Calculated properties

At the GGA-PBEsol level, Sc2Sn2O7 [Fd-3m] shows a lattice constant a of 10.11 Å. At the GGA-PBEsol level, a 2D sheet of Sn4S5Se3 shows a lattice constant a of 3.703 Å, a lattice constant b of 12.79 Å, a mean distance to the nearest neighbour of 2.600 Å, a height between the outermost atoms of 3.379 Å and a mean distance from Sn to its 6 nearest neighbours of 2.620 Å. According to r²SCAN, a hafnium-for-scandium substitution (site 2 of 2) in scandium indium nitride (Sc4InN5) [Immm] (12.5% Hf) has a lattice constant a of 3.215 Å, a lattice constant b of 4.535 Å, a lattice constant c of 16.07 Å, a mean distance from the doped site to its 6 nearest neighbours of 2.220 Å and a change in volume per atom of -0.021 %. At the GGA-PBEsol level, a gallium-for-silicon substitution (site 4 of 4) in SnSi4C3Ge2 [Cm] (1 in 12) shows a lattice constant a of 5.945 Å, a lattice constant b of 3.433 Å, a lattice constant c of 14.99 Å and a change in volume per atom of -0.013 %. According to PBE+D3(BJ), platinum sulfide (PtS2) [P-3m1] has a lattice constant a of 3.579 Å, a lattice constant c of 4.674 Å, a density of 8.302 g/cm³, a mean distance to the nearest neighbour of 2.392 Å and a mean spacing of the layers of 4.674 Å. Experiment gives it a = 3.54, c = 5.02 Å (CdI2 type (C6)) and a density of 7.66 g/cm³ (hexagonal, powder). At the GGA-PBEsol level, vacancy-ordered double perovskite HfCs2Cl6 shows a lattice constant a of 10.30 Å. Measurements on it find a = 10.395 Å (K2PtCl6 type). According to GGA-PBE, an indium-for-hafnium substitution in magnesium hafnium nitride (MgHfN2) [I-42d] (1 in 8) has a lattice constant a of 4.843 Å, a lattice constant c of 9.765 Å, a mean distance from the doped site to its 4 nearest neighbours of 2.177 Å and a change in volume per atom of 0.449 %. At the GGA-PBE level, rock-salt TaC shows a lattice constant a of 4.475 Å, a density of 14.30 g/cm³, a mean distance to the nearest neighbour of 2.237 Å and a shortest distance between two atoms of 2.237 Å. When it is measured, a = 4.456 Å and the density is 14.5 g/cm³ (fcc). At the GGA-PBEsol level, inverse Heusler RuMn2Si [F-43m] (remark: doubtful) shows a lattice constant a of 5.717 Å, a density of 8.497 g/cm³, a mean distance to the nearest neighbour of 2.476 Å and a shortest distance between two atoms of 2.476 Å. In the lab, it shows a = 5.826 Å. According to GGA-PBE, N substituting for C (next to 6 Nb) in Nb2TiC3 [P-3m1] (16.7% N) has a lattice constant a of 3.131 Å, a lattice constant c of 7.658 Å, a mean distance from the doped site to its 6 nearest neighbours of 2.241 Å and a change in volume per atom of -0.660 %. At the GGA-PBE level, CdHgZnTe3 [Imm2] shows a lattice constant a of 4.578 Å, a lattice constant b of 4.584 Å, a lattice constant c of 19.50 Å, a density of 6.178 g/cm³, a mean distance to the nearest neighbour of 2.783 Å and a shortest distance between two atoms of 2.710 Å. According to GGA-PBEsol, a silicon-for-nitrogen substitution (site 2 of 3) in yttrium scandium nitride (YSc4N5) [R-3m] (1 in 15) has a lattice constant a of 3.265 Å, a lattice constant c of 39.81 Å, a mean distance from the doped site to its 6 nearest neighbours of 2.493 Å and a change in volume per atom of 4.286 %. According to GGA-PBE, the Cu-Sn compound Cu3Sn [Pmmn] has a lattice constant a of 4.322 Å, a lattice constant b of 5.490 Å, a lattice constant c of 4.927 Å, a density of 8.788 g/cm³, a mean distance to the nearest neighbour of 2.639 Å and a mean distance from Sn to its 12 nearest neighbours of 2.776 Å. In the lab, it shows a = 4.32, b = 5.49, c = 4.74 Å (diffraction, on the paper's own axes) and a density of 8.9 g/cm³ (orthorhombic Cu3Ti type). According to GGA-PBEsol, ruthenium palladium silicide (RuPdSi4) [R-3m] has a lattice constant a of 4.006 Å and a lattice constant c of 19.77 Å. According to r²SCAN, CaAl2Si2-type BaCd2As2 [P-3m1] has a lattice constant a of 4.546 Å, a lattice constant c of 7.738 Å, a density of 6.138 g/cm³, a mean distance to the nearest neighbour of 2.866 Å and a shortest distance between two atoms of 2.751 Å. As measured, it has a = 4.492, c = 7.689 Å (powder X-ray diffraction). According to r²SCAN, the Na-Cu compound NaCu2 [Fd-3m] has a lattice constant a of 7.151 Å.